According to r2SCAN, Ta₆S (space group P1̄) has an average volume per atom of 17.5 Å³ per atom. As measured, it has a volume of 17.26 Å³/atom (diffraction).

At the r2SCAN+rVV10 level, BaIO₃F (space group P2₁/c) shows a principal component of the electric field gradient at the barium site of -5.36 ×10²¹ V/m², an EFG asymmetry parameter η at the Ba site of 0.64, a magnitude of the Ba quadrupole coupling constant of 30.6 MHz, a highest NQR transition frequency for Ba of 16.3 MHz, a principal component of the electric field gradient at the iodine site of -55.9 ×10²¹ V/m² and an EFG asymmetry parameter η at the I site of 0.06.

At the r2SCAN level, the 119Sn Mössbauer spectrum of SnSbO₄ (space group Cmmm) shows an isomeric shift of Sn referred to CaSnO₃ or SnO₂ of 0.23 mm/s, a ΔEQ(Sn) of -0.59 mm/s, a principal component of the electric field gradient at the tin site of 6.69 ×10²¹ V/m² and an EFG asymmetry parameter η at the Sn site of 0.64.

According to r2SCAN, ScMgZr (space group P4/nmm) has an interband contribution to ε2 at 0.5 eV of 90, an interband contribution to ε2 at 0.75 eV of 62, an interband contribution to ε2 at 1 eV of 47, an interband contribution to ε2 at 1.25 eV of 36, an interband contribution to ε2 at 1.5 eV of 29 and an interband contribution to ε2 at 2 eV of 18.

At the r2SCAN level, BaCuInF7 (space group C2/c) shows an average volume per atom of 14.2 Å³ per atom.

According to r2SCAN+rVV10, SrSb2 (space group Pnma) has a reflectance at a wavelength of 450 nm of 53 %, a reflectance at a wavelength of 550 nm of 45 %, a reflectance at a wavelength of 633 nm of 45 % and a reflectance at a wavelength of 650 nm of 45 %.

According to r2SCAN, Cm₃ReN₆ (space group Cmc2₁) has an average volume per atom of 15.0 Å³ per atom.

According to r2SCAN, Al₄Ga₃AuLa₂ (space group P4̄m2) has a number of 5d electrons per lanthanum atom in filled states of 2.2, a centre of gravity of the occupied La 5d states with respect to the Fermi energy of -2.52 eV, a number of 4f electrons per lanthanum atom in filled states of 0.2, a centre of gravity of the occupied La 4f states with respect to the Fermi energy of -1.67 eV, a number of 5d electrons per gold atom in filled states of 9.5 and a centre of gravity of the occupied Au 5d states with respect to the Fermi energy of -5.60 eV.

At the r2SCAN level, Al₅Rh₄Mn (space group P4/mmm) shows an interband contribution to ε2 at 3 eV of 12 and an interband contribution to ε2 at 5 eV of 5.6.

According to r2SCAN, Ni₈V₂Ge (space group C2/m) has an interband contribution to ε2 at 0.5 eV of 103, an interband contribution to ε2 at 0.75 eV of 69, an interband contribution to ε2 at 1 eV of 51, an interband contribution to ε2 at 1.25 eV of 46, an interband contribution to ε2 at 1.5 eV of 40 and an interband contribution to ε2 at 2 eV of 33.

According to r2SCAN, Pd₂Y₂Si (space group C2/c) has a spectral width of the indefinite-permittivity range of 0.00 eV and a ⟨ε2^inter⟩ (800–2500 nm) of 38.

According to HSE06, TlNa₃F₆ (space group R3̄) has a theoretical minimum vertical gap between the valence and conduction bands of 5.64 eV, a bandgap calculated with spin–orbit coupling (SOC) of 5.57 eV and a theoretical minimum direct band gap with spin-orbit coupling of 5.61 eV.

At the r2SCAN level, In₂Nb₅ (space group C2/m) (remark: metallic, and in good metals electrons carry most of the heat) shows a K/G of 2.79, a longitudinal sound velocity of 5.08 km/s, a shear wave velocity of 2.50 km/s, a Debye-averaged speed of sound of 2.81 km/s, a Debye temp. of 313 K and a κ_min of 0.79 W/(m K).

At the r2SCAN level, MoMg₂CaN₄ (space group Pmn2₁) shows an energy above the convex hull of 1 meV atom⁻¹, a cohesive energy of 4.86 eV atom⁻¹ and a theoretical density of 3.58 g/cc.

According to r2SCAN, RhV₂Zr₂ (space group I4/mmm) has an average QTAIM atomic volume of Zr of 15.3 Å³, an average QTAIM atomic volume of V of 16.6 Å³ and an average QTAIM atomic volume of Rh of 22.6 Å³.

At the r2SCAN level, Mn₄Ti₅Zr (space group P4/mmm) shows a TC of 647 K, a magnetic transition temperature from mean-field theory (MFT) of 964 K, a TCW of 959 K and a magnon bandwidth of 366 meV.